Computed values

Calculations on TaVC2 [R-3m] with GGA-PBEsol yield a volume of 9.9 A^3/atom.

Calculations on VCaAsO6 [Cm] with r2SCAN meta-GGA (remark: doubtful) yield an effective mass of electrons of 4.61 m₀.

With HSE06@PBE, we obtain for Al3B5N8 [Pmm2] (P = 2 GPa) a calculated band gap of 4.27 eV.

With GGA-PBE, we obtain for yttrium orthotantalate (YTaO4) [P-4m2] a formation energy per atom of -3.02 eV atom⁻¹. When YTaO4 (M' monoclinic, P2/c) is measured, the formation enthalpy is -2067 kJ/mol (powder, 298 K, oxide melt solution calorimetry with literature oxide enthalpies).

With GGA-PBEsol, we obtain for NaTlO [P63mc] (+0.5% biaxial strain in the (0001) plane) a relative change in the (0001) interplanar spacing of -0.132 %.

With GFN1-xTB (tight binding), we obtain for boron nitride (BN) [Fmm2] (+4.5% equibiaxial strain in (010), other strain components zero) a strain energy of 110.4 meV atom⁻¹ and an avg. in-plane stress (+ = tension) of 37.92 GPa.

Calculations on chalcopyrite magnesium silicon nitride (under uniaxial strain of +1.6% in the [001] direction) with r2SCAN meta-GGA yield a strain energy of 0.789 meV atom⁻¹ and a tension-positive uniaxial stress of 1.543 GPa.

With PET-OMat-S (machine-learned potential), we obtain for alpha-LiAlO2 [R-3m] (+1% uniaxial strain along [0001]) a strain energy of 0.612 meV atom⁻¹ and a tension-positive uniaxial stress of 2.413 GPa.

With GFN1-xTB (tight binding), we obtain for ordered Ge0.375Si0.625 [Cm] a frequency of the lowest Γ-point optical mode (negative values denote imaginary frequencies) of 69.02 1/cm.

Calculations on Zr2LaKO6 [I-42m] (under biaxial strain of -2.4% in the (001) plane) with GGA-PBEsol yield an effective mass of electrons of 1.10 m₀.

With HSE06 hybrid DFT, we obtain for AlGaLi2O4 [C2/m] a calculated smallest valence-to-conduction band gap at the same k-point of 6.951 eV.

With rigid-ion Morse (force field), we obtain for CaZnO2 [Cmmm] (remark: without LO-TO splitting) an ω_max(Γ) of 674 1/cm.

Calculations on a 2D sheet of SnCdBr6 (using the ZnSnBr6 cell parameters) with GGA-PBE yield a mean NN distance of 2.667 Å, a thickness d from the bottommost to the topmost atom of 3.164 Å and an avg. NN distance at the Cd site (6 neighbors) of 2.781 Å.

Calculations on Cr3Co3Ge2 [P-6m2] with GGA-PBE yield an electronic density of states near the Fermi level (within about 0.2 eV) of 1.175 states/eV per atom.

Calculations on Mg3Cd2S3Se2 [R3m] with r2SCAN meta-GGA yield a formation energy per atom of -1.25 eV atom⁻¹.

With GGA-PBEsol, we obtain for Ti3Ag [Pm-3m] an electronic density of states near the Fermi level (within about 0.2 eV) of 1.861 states/eV per atom and an average Fermi velocity of 1.621 10⁵ m/s.

Calculations on ZrGeSi2O8 [C2] with r2SCAN meta-GGA yield an avg. NN distance at the Zr site (4 neighbors) of 1.959 Å.

With PW91, we obtain for ZnHg2Te3 [C2] a calculated smallest valence-to-conduction band gap at the same k-point of 0.877 eV.

With PET-OMat-S (machine-learned potential), we obtain for MgCd2ZnSe4 [I-4] a C44 of 25.38 GPa, a Poisson's ratio (Voigt–Reuss–Hill average) of 0.325, a speed of sound (longitudinal, polycrystalline) of 3.869 km/s, a transverse elastic wave velocity in the polycrystal of 1.968 km/s and an elastic-constant Debye temperature T_D of 217.7 K.

With AM05, we obtain for CrNaN2 [I-42d] (under biaxial strain of +0.8% in the (001) plane) a total magnetic moment per atom of 0.21 Bohr magnetons per atom.

With GGA-PBEsol, we obtain for Cd3Ni4Si3 [Pm] (under biaxial strain of +1.6% in the (100) plane) an electronic density of states near the Fermi level (within about 0.2 eV) of 0.289 states/eV per atom and an avg. in-plane stress (+ = tension) of 3.708 GPa.

With HSE06@PBE, we obtain for WMoS3Se [P3m1] (-0.8% biaxial strain in the (0001) plane) a calculated band gap of 1.05 eV.

With GGA-PBE, we obtain for VNb3Ti2N6 [P3m1] (under biaxial strain of +3% in the (0001) plane) an electronic density of states near the Fermi level (within about 0.4 eV) of 0.569 states/eV per atom.

Calculations on ZnCu2O4 [I41/a] (under biaxial strain of +1% in the (110) plane) with GGA-PBEsol yield a strain energy of 1.085 meV atom⁻¹ and an avg. in-plane stress (+ = tension) of 1.673 GPa.

Calculations on VInS2Se2 [P3m1] with DFT-LDA (remark: doubtful: it includes the strain energy of another functional's geometry) yield a formation energy per atom of -0.46 eV atom⁻¹.

Calculations on Mo3Zr3C4Si2 [P-3m1] with SevenNet-l3i5 (machine-learned potential) yield a G_Hill of 91.10 GPa, an E_Hill of 237.1 GPa, a C11 of 309.5 GPa, a C12 of 145.3 GPa, a C13 of 153.5 GPa and a C33 of 266.6 GPa.

With GGA-PBE, we obtain for CuPF4 [Cmmm] (at 12 GPa) a total magnetic moment per atom of 0.05 Bohr magnetons per atom.

Calculations on MoNiCa2O6 [Fm-3m] with GGA-PBEsol yield a maximum site-projected spin moment of 1.569 Bohr magnetons.

Calculations on ordered Zr0.5Ti0.5O2 [I-4m2] (under uniaxial strain of +1% in the [110] direction) with GGA-PBE yield a calculated smallest valence-to-conduction band gap at the same k-point of 2.569 eV. In the lab, unstrained Zr0.5Ti0.5O2 (alloy, Pbcn) shows a band gap of 3.65 eV (diffuse reflectance at room temperature).

With GGA-PBEsol, we obtain for AlScGaInO6 [Cm] (under uniaxial strain of +1.5% in the [010] direction) a volume of 11.4 A^3/atom.

Calculations on R-phase BFO (under uniaxial strain of -2% in the [1-100] direction) with GGA-PBEsol yield a maximum site-projected spin moment of 3.600 Bohr magnetons, a strain energy of 1.763 meV atom⁻¹ and a tension-positive uniaxial stress of -2.300 GPa. When BiFeO3 (R3c) is measured, the ordered moment is 3.9 μB (for Fe, give or take 0.2, including the spin that spreads onto neighbouring oxygen, at 5 K, by inelastic neutron scattering, on a single crystal).

Calculations on Pd3FeMn2 [Cmmm] (+3.6% [100]/[001] shear strain) with DFT-LDA yield an electronic density of states near the Fermi level (within about 0.2 eV) of 1.090 states/eV per atom, a spin polarisation in the vicinity of the Fermi level of -20.68 %, a maximum site-projected spin moment of 3.251 Bohr magnetons, a strain energy of 5.845 meV atom⁻¹ and a shear stress of 3.925 GPa.